DFT results

Be$_{2}$ZnCd$_{2}$SSe$_{4}$ (#9), P1 order with 58% unlike pairs by PBEsol+D3(BJ) (remark: doubtful: it includes the strain energy of another functional's geometry) => energy per atom referenced to the Cm-ordered phase with 42% unlike pairs -0.795 meV per atom
α-quartz germanium dioxide, +1.5% uniaxial strain along [1-100] by rigid-ion Morse (force field) => ΔE vs. the undeformed cell 0.529 meV per atom, longitudinal stress in uniaxial tension (+) or compression (−) 0.697 GPa
cesium tetrafluoromanganate(II) (#139) by MACE-MPA-0 (machine-learned potential) => cell volume per atom 21.1 Å³/atom
manganese rhodium antimonide (Mn$_{2}$Rh$_{3}$Sb) (#164) by PBEsol+DMFT => highest long-lived on-site d-electron moment in the paramagnetic (PM) phase 3.955 μ_B, maximum equal-time d-shell moment 4.052 μ_B
Cd4S3Se (Pmm2) by rev-vdW-DF2 => cell volume per atom 22.8 Å³/atom
Tl$_{2}$MnSiS$_{4}$ (#121) by SevenNet-l3i5 (machine-learned potential) => E$_{f}$ -0.57 eV/atom
Ti-Pd-Pb compound TiPdPb (#216) by PBEsol => directional harmonic mean hole mass ⟨1/m$_{h}$*⟩⁻¹ 0.857 m0, G$_{Hill}$ 41.47 GPa, Young's modulus (Voigt–Reuss–Hill average) 111.7 GPa, elastic tensor component C$_{11}$ 165.5 GPa, elastic tensor component C$_{12}$ 98.66 GPa
Lu$_{2}$AsO$_{2}$ (#139) by SevenNet-0 (machine-learned potential) => E$_{f}$ -2.74 eV/atom
orthorhombic AgCNS (Pnnm), -1% uniaxial strain along [001] by PBEsol => cell volume per atom 19.5 Å³/atom [experimental value: unstrained AgCNS (Pnnm): volume 20.16 Å³/atom (diffraction)]
SnSiO$_{3}$ (#63) by PBEsol => Im(ñ) at 193 nm 1.077
BeSiAs$_{2}$ (#38) by PBEsol => lowest optical phonon frequency at Γ (imaginary shown as negative) 79.46 cm-1
La-Cd-In compound LaCdIn$_{5}$ (#123) by PBEsol (remark: without LO-TO splitting) => top zone-centre optical mode 156 cm-1
Sc$_{8}$AsP$_{3}$Se$_{4}$ (#166) by HSE06 => cell volume per atom 19.6 Å³/atom
CaYPd4Si2P2 (P4mm) by SCAN => cell volume per atom 16.6 Å³/atom
C$_{2}$H$_{8}$CdN$_{2}$O$_{4}$Te$_{2}$ (#14), at 8 GPa by r²SCAN+rVV10 => directional harmonic mean hole mass ⟨1/m$_{h}$*⟩⁻¹ 1.367 m0
tin lead selenide (SnPbSe$_{2}$), two-dimensional crystal by HSE06@PBE => calculated lowest direct band-gap energy E$_{dir}$ 2.240 eV